Computed values

La4MnOSe6 (P63mc, no. 186)
functional: r2SCAN
a: 9.808 Å
c-axis lattice parameter: 7.111 Å
experiment: a = 9.76, c = 7.072 Å (diffraction)

D022 NbAl3 (I4/mmm), Sc substituting for Nb, 11.1% Sc
functional: r2SCAN
a: 3.845 Å
c-axis lattice parameter: 8.624 Å
avg. dopant–NN distance (12 neighbors): 2.852 Å
atomic volume change ΔΩ/Ω0: 1.085 %

cubic Laves phase YCo2, Sr_Y center, 12.5% Sr substitution
functional: PBEsol
a: 7.089 Å
avg. dopant–NN distance (16 neighbors): 3.013 Å
atomic volume change ΔΩ/Ω0: 1.226 %

Sr3Fe3Si2NbO14 (P321, no. 150), Ga_Si center, 1/6 substitution
functional: r2SCAN
remark: not the ground state
a: 8.314 Å
c-axis lattice parameter: 5.150 Å
avg. dopant–NN distance (4 neighbors): 1.843 Å
atomic volume change ΔΩ/Ω0: 0.101 %

Nb3Ti5C8 (R3m, no. 160), Sc_Ti center (site 4 of 5), 6.67% Sc substitution
functional: r2SCAN
a: 3.116 Å
c-axis lattice parameter: 60.88 Å
avg. dopant–NN distance (6 neighbors): 2.254 Å
atomic volume change ΔΩ/Ω0: 0.840 %

RuFeRhGa (F-43m, no. 216)
functional: PBEsol
a: 5.938 Å
crystal density: 10.46 g/cm3
average nearest-neighbor distance ⟨dNN⟩: 2.571 Å
minimum distance between any two atoms: 2.571 Å

YbRhIn5 (P4/mmm)
functional: r2SCAN
a: 4.621 Å
c-axis lattice parameter: 7.452 Å
experiment: a = 4.595, c = 7.442 Å (diffraction)

niobium(II) oxide (NbO) (Pm-3m, no. 221), Pt_Nb center, 1/12 substitution
functional: r2SCAN
a: 4.252 Å
avg. dopant–NN distance (4 neighbors): 2.453 Å
atomic volume change ΔΩ/Ω0: 2.457 %

CaY3 (P63/mmc, no. 194)
functional: r2SCAN
a: 7.428 Å
c-axis lattice parameter: 5.850 Å
crystal density: 3.645 g/cm3
average nearest-neighbor distance ⟨dNN⟩: 3.616 Å
minimum distance between any two atoms: 3.606 Å

Ga3Al2P2As3 (C2, no. 5), Sn_Ga center (next to 3 As and 1 P), 1/9 substitution
functional: r2SCAN
a: 12.53 Å
b: 5.620 Å
c-axis lattice parameter: 8.892 Å
avg. dopant–NN distance (4 neighbors): 2.624 Å
atomic volume change ΔΩ/Ω0: 1.956 %

K3ZnF6 (I4/m, no. 87), Ba_K center (8-fold site), 1/9 substitution
functional: r2SCAN
a: 6.045 Å
c-axis lattice parameter: 8.948 Å
avg. dopant–NN distance (8 neighbors): 2.813 Å
atomic volume change ΔΩ/Ω0: 1.029 %

TaW3S5Se3 (P1)
functional: r2SCAN+D3(BJ)
a: 3.258 Å
b: 5.644 Å
c-axis lattice parameter: 12.96 Å

Hf4IrAs (P4/mcc, no. 124)
functional: r2SCAN
a: 6.477 Å
c-axis lattice parameter: 5.572 Å

NbSn3S7Se (P3m1), Ga substituting for Sn (site 3 of 3), 1 in 9
functional: r2SCAN+D3(BJ)
a: 3.585 Å
c-axis lattice parameter: 23.86 Å
avg. dopant–NN distance (6 neighbors): 2.473 Å
atomic volume change ΔΩ/Ω0: -1.885 %

BaYBSe4 (P21/m), Cl substituting for Se (site 1 of 3), 1 in 16
functional: HSE06
a: 6.554 Å
b: 6.681 Å
c-axis lattice parameter: 8.611 Å
mean shortest interatomic distance from the doping site: 2.744 Å
atomic volume change ΔΩ/Ω0: 0.605 %

Li2Mg2BiAs (P-4m2, no. 115), Cd_Mg center, 1/8 substitution
functional: r2SCAN
a: 4.561 Å
c-axis lattice parameter: 6.518 Å
avg. dopant–NN distance (10 neighbors): 3.062 Å
atomic volume change ΔΩ/Ω0: 0.579 %

CaCu4Al8 (C2/m, no. 12), Pb_Al center (14-fold site), 1/16 substitution
functional: r2SCAN
a: 10.34 Å
b: 8.783 Å
c-axis lattice parameter: 5.166 Å
avg. dopant–NN distance (14 neighbors): 3.004 Å
atomic volume change ΔΩ/Ω0: 3.509 %

A15 Ti3Pt
functional: PBEsol
a: 4.982 Å
experiment: a = 5.033 Å (A15)

Ru3Al2B2 (Cmmm, no. 65)
functional: r2SCAN
a: 3.025 Å
b: 17.65 Å
c-axis lattice parameter: 2.917 Å
crystal density: 8.079 g/cm3
average nearest-neighbor distance ⟨dNN⟩: 2.242 Å
minimum distance between any two atoms: 1.804 Å

Co2ZrSi2 (I4/mmm), Ge substituting for Si, 1 in 10
functional: r2SCAN
a: 3.726 Å
c-axis lattice parameter: 9.642 Å
avg. dopant–NN distance (5 neighbors): 2.309 Å
atomic volume change ΔΩ/Ω0: 0.793 %

WAl3 (Pmm2), Mo substituting for W, 1 in 8
functional: r2SCAN
a: 2.761 Å
b: 4.567 Å
c-axis lattice parameter: 4.816 Å
avg. dopant–NN distance (12 neighbors): 2.780 Å
atomic volume change ΔΩ/Ω0: -0.013 %

Sb4Te3 (C2/m, no. 12)
functional: r2SCAN+D3(BJ)
a: 7.447 Å
b: 4.302 Å
c-axis lattice parameter: 28.14 Å

SnSb4Se7 (P-3m1), Bi substituting for Sn, 1 in 4
functional: r2SCAN+rVV10
a: 4.075 Å
c-axis lattice parameter: 22.73 Å
avg. dopant–NN distance (6 neighbors): 2.950 Å
atomic volume change ΔΩ/Ω0: 0.794 %

Li2BeSiSe4 (I-4, no. 82)
functional: r2SCAN
a: 5.798 Å
c-axis lattice parameter: 10.02 Å

hexagonal gadolinium sesquioxide, Zr_Gd center, 1/12 substitution
functional: PBEsol
a: 3.688 Å
c-axis lattice parameter: 5.822 Å
avg. dopant–NN distance (7 neighbors): 2.222 Å
atomic volume change ΔΩ/Ω0: -0.999 %

La2AsBi (R-3m), S substituting for Bi, 1 in 7
functional: r2SCAN
a: 4.499 Å
c-axis lattice parameter: 22.20 Å
avg. dopant–NN distance (6 neighbors): 3.177 Å
atomic volume change ΔΩ/Ω0: -2.244 %

Mg3ZnO4 (P-43m, no. 215), Ga_Zn center, 1/4 substitution
functional: r2SCAN
a: 4.571 Å
avg. dopant–NN distance (4 neighbors): 1.904 Å
atomic volume change ΔΩ/Ω0: 1.044 %

SrPtAs, (11-20)-oriented slab, approximately 11 Å thick, indexed in the unit cell of the ordered structure
functional: PBEsol
a: 4.419 Å
b: 7.363 Å
average nearest-neighbor distance ⟨dNN⟩: 2.656 Å
thickness t measured between outermost atomic centres: 8.958 Å

Hf2Zr2Ni3As8 (P-4m2, no. 115), Pb_As center (site 4 of 4), 6.25% Pb substitution
functional: r2SCAN
a: 3.867 Å
c-axis lattice parameter: 17.33 Å
avg. dopant–NN distance (4 neighbors): 2.567 Å
atomic volume change ΔΩ/Ω0: 2.361 %

corundum divanadium trioxide (R-3c, no. 167), Ti_V center, 1/16 substitution
functional: PBEsol
a: 4.793 Å
c-axis lattice parameter: 14.22 Å
avg. dopant–NN distance (6 neighbors): 1.995 Å
atomic volume change ΔΩ/Ω0: 0.676 %

MgMoFe4 (F-43m), W substituting for Mo, 1 in 4
functional: r2SCAN
remark: doubtful
a: 6.816 Å
avg. dopant–NN distance (16 neighbors): 2.851 Å
atomic volume change ΔΩ/Ω0: -0.383 %

CdI2-type hafnium(IV) selenide
functional: r2SCAN+D3(BJ)
a: 3.751 Å
c-axis lattice parameter: 6.209 Å
experiment: a = 3.748, c = 6.159 Å (octahedral coordination)